compound	symmetry	case	functional	remark	result	experiment
Hf2TaC2N	P-3m1, no. 164	-	PW91	-	density of states within about 0.2 eV of the Fermi energy 0.248 states/eV per atom	-
NaCl-type ScS	-	+2.4% [001] uniaxial strain	GGA-PBEsol	doubtful	ρ(300 K) 36.6 μΩ·cm	unstrained ScS (Fm-3m): resistivity 20 μΩ cm (300 K)
Mg2HgSSe2	I-4m2, no. 119	-	HSE06@PBE	-	theoretical direct band gap 1.987 eV	-
MgZnO2	R3m, no. 160	-	PET-MAD-S 1.6 (machine-learned potential)	-	lowest zone-center optical phonon frequency (negative if imaginary) 120.9 cm⁻¹	-